Calculated properties

PBEsol run on Mo2Sn3Ge (Fmm2) finished: bulk modulus = 136 GPa
r2SCAN run on GaMgScSe2Te2 (No. 5), in the unit cell of MgGaAlSe2Te2 finished: lowest zone-center optical phonon frequency (negative if imaginary) = 54.10 cm-1, average ε∞ = 6.806, long-wavelength refractive index n∞ averaged over polarisation directions = 2.609
TM run on Ag3VTe4 (P-43m) (remark: doubtful) finished: CBM effective mass = 1.83 m₀
r2SCAN run on indium gallium aluminum nitride InGa2Al2N5 (No. 8) (remark: without LO-TO splitting) finished: maximum zone-center phonon frequency (no LO-TO splitting) = 757 cm-1
HSE06 run on In2GaAlTe4 (C2) (remark: without LO-TO splitting) finished: maximum zone-center phonon frequency (no LO-TO splitting) = 319 cm-1
B3PW91 run on Hg7PbSSe7 (No. 156) (remark: doubtful) finished: computed band gap Eg = 0.65 eV
LDA run on zirconium hafnium nickel germanide ZrHfNi2Ge4 (No. 99) finished: density of states within about 0.2 eV of the Fermi energy = 0.599 states/eV per atom
AM05 run on BO2SY (No. 36) (remark: doubtful) finished: mh* (harmonic average over directions) = 1.066 m₀
r2SCAN run on Rh2In2Sn (P-3m1), +3% biaxial strain in the (0001) plane finished: cell volume per atom = 19.9 Å^3/atom
HSE06+D3(BJ) run on α-O2Se, -3% (001) biaxial strain finished: computed minimum direct energy gap = 5.352 eV, energy difference ΔE with respect to the unstrained lattice = 5.758 meV/atom, half-trace of the in-plane stress tensor (compression negative) = -2.382 GPa
PBEsol+D3(BJ) run on indium aluminum phosphide InAlP2 (No. 156), -1.5% (0001) biaxial strain finished: energy difference ΔE with respect to the unstrained lattice = 5.285 meV/atom, half-trace of the in-plane stress tensor (compression negative) = -2.549 GPa
HSE06 run on Sr-Ca-Mg-Ga compound SrCa3Mg6Ga2 (No. 160) finished: density of states within about 0.4 eV of the Fermi energy = 0.514 states/eV per atom
r²SCAN+D3(BJ) run on AsCd2O6Y (No. 146) finished: computed band gap Eg = 2.56 eV
r²SCAN+rVV10 run on NiSiO3 (R-3), on the lattice of NiGeO3 finished: max. atomic spin moment ms = 1.698 μB
r2SCAN run on chalcopyrite CuInS2, -3% (100) biaxial strain (remark: without LO-TO splitting) finished: maximum zone-center phonon frequency (no LO-TO splitting) = 328 cm-1 [measured: unstrained CuInS2 (I-42d): highest zone-centre phonon 328 cm⁻¹ (infrared spectroscopy)]
HSE06 run on ruthenium zinc silicide Ru3Zn2Si (No. 65), in the unit cell of Ru3Al2Si finished: lowest zone-center optical phonon frequency (negative if imaginary) = 59.85 cm-1